Simulation summary

With GLLB-SC, we obtain for Cd2Zn2Se2TeS (P3) a calculated energy band gap of 1.87 eV.

With MACE-MPA-0 (machine-learned potential), we obtain for PdAuSn8 (#21) (+0.8% axial strain in the [010] direction) an E_strained − E_unstrained of 0.210 meV/atom and an axial stress under uniaxial loading (tensile positive) of 0.331 GPa.

Calculations on ordered Ba0.5Sr0.5ZrO3 (#225) with SevenNet-0+D3(BJ) (machine-learned potential) yield a G_Hill of 90.40 GPa, an aggregate Young's modulus Y (VRH) of 228.4 GPa, an elastic modulus C11 of 314.3 GPa, an elastic modulus C12 of 83.91 GPa, an elastic modulus C44 of 76.82 GPa and a VRH Poisson's ratio of 0.263.

With DFT (PBEsol), we obtain for Sn2GeSiO8 (Cmmm) an effective mass of electrons of 0.23 m_e.

With PBE+U, we obtain for Mn3Co4AgO12 (#204) a largest single-site spin moment (m_max) of 3.920 Bohr magnetons.

Calculations on hcp scandium with RPBE yield a direction-averaged Drude plasma frequency of 3.767 eV, a free-carrier plasma energy in the ab plane of 3.066 eV, a c-axis Drude plasma frequency of 4.874 eV, a directionally averaged resistivity–mean free path product of 9.036 10⁻¹⁶ Ω m², an in-plane ρ_0 × λ (⊥ c) of 14.34 10⁻¹⁶ Ω m² and a (ρλ)_c of 5.193 10⁻¹⁶ Ω m².

With PET-OMat-S (machine-learned potential), we obtain for VSnS4 (#65) a volume of 21.0 Å^3/atom.

Calculations on Co3Al5 (Pm) (+1% biaxial strain in the (001) plane) with DFT (PBEsol) yield a calculated energy band gap of 0.00 eV.

Calculations on ScInGaN3 (#44) with DFT-LDA yield a directional harmonic mean hole mass ⟨1/m_h*⟩⁻¹ of 0.812 m_e.

With DFT (PBE), we obtain for δ′-niobium nitride (#194) a Debye temperature from elastic constants of 704.5 K. In the lab, NbN (phase not stated) shows a Debye temperature of 309 K.

With r2SCAN meta-GGA, we obtain for half-Heusler NbCoSn (-1.5% equibiaxial strain in (001)) an E_strained − E_unstrained of 9.109 meV/atom and an avg. in-plane stress (+ = tension) of -5.636 GPa.

Calculations on EuSrHfZrO6 (#216) (at a pressure of 4 GPa) with r2SCAN meta-GGA yield a volume of 13.7 Å^3/atom.

With MACE-MPA-0 (machine-learned potential), we obtain for Sr2ZrRuO6 (#87) (+1% equibiaxial strain in (001)) an E_strained − E_unstrained of 2.147 meV/atom and an avg. in-plane stress (+ = tension) of 2.536 GPa.

With DFT (PBE), we obtain for CuPt-type In0.5Ga0.5As a unit-cell edge length a of 4.223 Å, a lattice constant c of 20.74 Å, a theoretical density of 5.200 g/cm^3 and an average distance from each atom to its closest neighbor of 2.539 Å.

With DFT (PBEsol), we obtain for YAlN2 (#115) a directional harmonic mean hole mass ⟨1/m_h*⟩⁻¹ of 1.156 m_e, a G_Hill of 38.05 GPa, an aggregate Young's modulus Y (VRH) of 105.1 GPa, an elastic modulus C11 of 243.6 GPa and an elastic modulus C12 of 68.23 GPa.

Calculations on ordered Ge0.75Sn0.25 (#187) with DFT (PBE) yield an elastic modulus C44 of 29.80 GPa.

With LAK, we obtain for an atomically thin sheet of WSSe (remark: doubtful) an E_vac − E_CBM of 4.26 eV.

Calculations on PdNiSi2 (#31) (+3% axial strain in the [001] direction) with DFT (PBE) yield a density of states within about 0.2 eV of the Fermi energy of 0.277 states/eV per atom, an E_strained − E_unstrained of 4.847 meV/atom and an axial stress under uniaxial loading (tensile positive) of 3.643 GPa.

With vdW-DF-cx, we obtain for WMoS6 (P4mm) (remark: doubtful: it relaxed to a cell whose proportions differ from the given one's by over 8%) a calculated energy band gap of 0.00 eV.

With rigid-ion Morse (force field), we obtain for Ti2GeO6 (#5) (remark: doubtful) a lowest zone-center optical phonon frequency (negative if imaginary) of 14.25 1/cm.

With DFT (PBEsol), we obtain for WTi2VO8 (#47) (-1.5% axial strain in the [100] direction) a density of states within about 0.4 eV of the Fermi energy of 0.483 states/eV per atom, a spin polarization near the Fermi level of 47.41 % and a largest single-site spin moment (m_max) of 0.994 Bohr magnetons.

With DFT (PBEsol), we obtain for EuGeN2 (P3m1) (+2% biaxial strain in the (0001) plane) a perpendicular strain ε_⊥ along the (0001) normal of -2.162 %.

Calculations on FeCo3 (#65) with SCAN yield a density of states within about 0.2 eV of the Fermi energy of 0.548 states/eV per atom, an average Fermi velocity of 4.354 10⁵ m/s, a spin polarization near the Fermi level of -51.10 % and a largest single-site spin moment (m_max) of 2.839 Bohr magnetons.

Calculations on NbP (I41md) with SevenNet-l3i5 (machine-learned potential) yield an elastic modulus C44 of 100.1 GPa, a VRH Poisson's ratio of 0.278, a longitudinal wave speed c_L in a polycrystal of 7.162 km/s, an aggregate shear-wave velocity V_S of 3.970 km/s and a Debye temperature from elastic constants of 521.2 K. Experiment gives it a C44 of 109 GPa (tetragonal non-centrosymmetric, single crystal, 77 K, ultrasound pulse-echo).